Benchmark for Cs6AlSb3 (P21/m)

### Volume
| source | value | notes |
|---|---|---|
| expt. | 44.02 Å³/atom | diffraction |
| r2SCAN+rVV10 | 43.52 Å³/atom | calculated |
| PBEsol | 42.91 Å³/atom | calculated |
| r2SCAN | 45.38 Å³/atom | calculated |
| PET-OMat-S (machine-learned potential) | 46.85 Å³/atom | calculated |
| HSE06 | 45.82 Å³/atom | calculated |